At the HSE06@PBE level, NaMgBO3 (#15) shows a computed maximum bandgap in the neighbourhood of the Fermi energy of 5.717 eV and a computed electronic gap between occupied and empty levels of 5.717 eV.
According to PBE0@PBE, HfSnO4 (#164) has a computed maximum bandgap in the neighbourhood of the Fermi energy of 4.410 eV and a computed electronic gap between occupied and empty levels of 4.410 eV.
According to PBE+D3(BJ), a bismuth-for-sulfur substitution (site 5 of 5) in Mo4S5Se3 (#156) (site fraction 1/15) has a computed maximum bandgap in the neighbourhood of the Fermi energy of 0.469 eV and a computed electronic gap between occupied and empty levels of 0.000 eV.
According to r2SCAN, a nanosheet of Ge2SSe has a computed maximum bandgap in the neighbourhood of the Fermi energy of 1.284 eV and a computed electronic gap between occupied and empty levels of 1.284 eV.
At the PBE level, MgCdZnTe3 (#156) shows a computed maximum bandgap in the neighbourhood of the Fermi energy of 1.019 eV and a computed electronic gap between occupied and empty levels of 1.019 eV.
According to LDA, Mg4GeSiO8 (#46) has a computed maximum bandgap in the neighbourhood of the Fermi energy of 3.413 eV and a computed electronic gap between occupied and empty levels of 3.413 eV.
At the HSE06 level, a sulfur-for-arsenic substitution (site 5 of 6) in Ga2AlAs3 (#8) (doped with 8.33% sulfur) shows a computed maximum bandgap in the neighbourhood of the Fermi energy of 1.045 eV and a computed electronic gap between occupied and empty levels of 0.000 eV.
Experiment gives GaAlO3 (alloy, R-3c) a band gap of 6.45 eV (film, XPS energy-loss onset). According to PBEsol, Ge substituting for Al in GaAlO3 (R3c) (1 in 8) has a computed maximum bandgap in the neighbourhood of the Fermi energy of 3.234 eV and a computed electronic gap between occupied and empty levels of 0.000 eV.
At the rSCAN level, an arsenic-for-germanium substitution (site 2 of 2) in GeSi5 (#156) (site fraction 1/6) shows a computed maximum bandgap in the neighbourhood of the Fermi energy of 0.448 eV and a computed electronic gap between occupied and empty levels of 0.000 eV.
When undoped SiO2 (quartz, P3121) is measured, the band gap is 9.0 eV (approximate). According to LAK, a hydrogen-for-oxygen substitution in quartz (silica) (#154) (site fraction 1/18) has a computed maximum bandgap in the neighbourhood of the Fermi energy of 2.855 eV and a computed electronic gap between occupied and empty levels of 2.639 eV.
At the LDA level, a neutral Ge vacancy in Ge3Si3N8 (P-6) (28-atom cell) (remark: doubtful: the moment doesn't fit the electron count, so bands are partly filled on this k-mesh) shows a computed maximum bandgap in the neighbourhood of the Fermi energy of 2.551 eV and a computed electronic gap between occupied and empty levels of 0.000 eV.
According to PBE0, a neutral missing aluminum atom (site 3 of 5) in Al5P2As3 (#160) (periodic cell with 70 atoms) has a computed maximum bandgap in the neighbourhood of the Fermi energy of 1.496 eV, a computed electronic gap between occupied and empty levels of 1.363 eV, a total spin magnetic moment of the cell of 3 μ_B and a highest spin magnetic moment among all atomic sites of 0.289 μ_B.
Experiment gives undoped Si3N4 (amorphous) a band gap of 5.0 eV (approximate value). At the HSE06 level, a neutral missing nitrogen atom (site 1 of 2) in β-silicon nitride (periodic cell with 28 atoms) (remark: doubtful: the run may have ended in a false, metastable or unconverged electronic or spin state) shows a computed maximum bandgap in the neighbourhood of the Fermi energy of 1.899 eV, a computed electronic gap between occupied and empty levels of 0.000 eV, a total spin magnetic moment of the cell of 0.000 μ_B and a highest spin magnetic moment among all atomic sites of 0.000 μ_B.
At the PBE level, a neutral Cu interstitial in La3YO6 (P3m1) (30-atom cell) shows a computed maximum bandgap in the neighbourhood of the Fermi energy of 1.878 eV and a computed electronic gap between occupied and empty levels of 0.000 eV.
As measured, SrCl2 (Fm-3m) has a band gap of 7.5 eV (Cl K and L2). At the HSE06@PBE level, fluorite-type strontium chloride shows a computed maximum bandgap in the neighbourhood of the Fermi energy of 6.552 eV and a computed electronic gap between occupied and empty levels of 6.552 eV.
According to HSEsol, As substituting for S (3-fold site) in a sheet of Bi4S3Te3 (1 in 6) (remark: doubtful: the moment doesn't fit the electron count, so bands are partly filled on this k-mesh) has a computed maximum bandgap in the neighbourhood of the Fermi energy of 0.954 eV, a computed electronic gap between occupied and empty levels of 0.000 eV, a total spin magnetic moment of the cell of 0.513 μ_B and a highest spin magnetic moment among all atomic sites of 0.090 μ_B.
In experiments on Sn3N4 (γ, spinel, Fd-3m), the band gap is 1.55 eV. At the HSE06 level, Sn3N4 (tin nitride) (#159) shows a computed maximum bandgap in the neighbourhood of the Fermi energy of 1.577 eV and a computed electronic gap between occupied and empty levels of 1.577 eV.
According to PBE, a neutral Ge vacancy in Si2GeN4 (P21/m) (28-atom cell) has a computed maximum bandgap in the neighbourhood of the Fermi energy of 2.678 eV and a computed electronic gap between occupied and empty levels of 0.000 eV.
According to SCAN, Se substituting for Br (13-fold site) in Pb2CO3Br2 (P4/mbm) (1 in 8) has a computed maximum bandgap in the neighbourhood of the Fermi energy of 2.286 eV and a computed electronic gap between occupied and empty levels of 0.064 eV.
According to HSE06@PBE, Cs2PdHgI6 (#139) has a computed maximum bandgap in the neighbourhood of the Fermi energy of 1.698 eV and a computed electronic gap between occupied and empty levels of 1.698 eV.
Experimentally, undoped AlN (zincblende, F-43m) has a band gap of 5.4 eV (indirect). According to LAK, an indium-for-aluminum substitution in zinc-blende aluminum nitride (site fraction 1/27) has a computed maximum bandgap in the neighbourhood of the Fermi energy of 4.184 eV and a computed electronic gap between occupied and empty levels of 4.184 eV.
In experiments on undoped TiO2 (anatase, I41/amd), the band gap is 3.2 eV. According to PBEsol, Nb substituting for Ti in anatase TiO2 (I41/amd) (1 in 10) has a computed maximum bandgap in the neighbourhood of the Fermi energy of 2.201 eV and a computed electronic gap between occupied and empty levels of 0.000 eV.
Experiment gives undoped AlSb (F-43m) a band gap of 1.65 eV (indirect). According to PBE, Ga substituting for Al in AlSb (F-43m) (1 in 16) has a computed maximum bandgap in the neighbourhood of the Fermi energy of 1.143 eV and a computed electronic gap between occupied and empty levels of 1.143 eV.
At the HSE06 level, Sc2InAl3N6 (#38) shows a computed maximum bandgap in the neighbourhood of the Fermi energy of 1.751 eV and a computed electronic gap between occupied and empty levels of 1.751 eV.
At the HSE06 level, a phosphorus-for-arsenic substitution (site 1 of 2) in Al3As2Sb (#156) (site fraction 1/8) shows a computed maximum bandgap in the neighbourhood of the Fermi energy of 1.366 eV and a computed electronic gap between occupied and empty levels of 1.366 eV.
When undoped CdF2 (Fm-3m) is measured, the band gap is 8.0 eV (approximate value). At the HSE06 level, a neutral missing cadmium atom in cubic cadmium fluoride (periodic cell with 24 atoms) shows a computed maximum bandgap in the neighbourhood of the Fermi energy of 5.090 eV, a computed electronic gap between occupied and empty levels of 0.000 eV, a total spin magnetic moment of the cell of 2 μ_B and a highest spin magnetic moment among all atomic sites of 0.159 μ_B.
Experiment gives C (diamond, Fd-3m) a band gap of 5.47 eV (undoped). According to LDA, C (carbon) (#141) (with -1% equibiaxial strain applied parallel to (001)) has a computed maximum bandgap in the neighbourhood of the Fermi energy of 4.006 eV and a computed electronic gap between occupied and empty levels of 4.006 eV.
Measurements on CuI (F-43m) find a band gap of 3.06 eV (sphalerite, 298 K). At the PBE level, zinc-blende copper iodide shows a computed maximum bandgap in the neighbourhood of the Fermi energy of 1.122 eV and a computed electronic gap between occupied and empty levels of 1.122 eV.
At the HSE06 level, a nanosheet of SrBiTe2F (remark: doubtful: the k-mesh, or the interpolation on it, may be too coarse) shows a computed maximum bandgap in the neighbourhood of the Fermi energy of 0.935 eV and a computed electronic gap between occupied and empty levels of 0.935 eV.
At the r2SCAN level, a neutral Ga vacancy in AlInGaPSb2 (P21) (24-atom cell) shows a computed maximum bandgap in the neighbourhood of the Fermi energy of 0.415 eV and a computed electronic gap between occupied and empty levels of 0.000 eV.
Experiment gives unstrained Mg3Sb2 (hexagonal, P-3m1) a band gap of 0.82 eV. At the PBE0 level, trigonal magnesium antimonide (with -1.5% equibiaxial strain applied parallel to (0001)) shows a computed maximum bandgap in the neighbourhood of the Fermi energy of 1.385 eV and a computed electronic gap between occupied and empty levels of 1.385 eV.
Measurements on undoped ZnS0.5Te0.5 (alloy) find a band gap of 2.36 eV. According to vdW-DF-C09, neutral hydrogen at an interstitial site in Zn2STe (#156) (periodic cell with 36 atoms) has a computed maximum bandgap in the neighbourhood of the Fermi energy of 1.059 eV and a computed electronic gap between occupied and empty levels of 0.000 eV.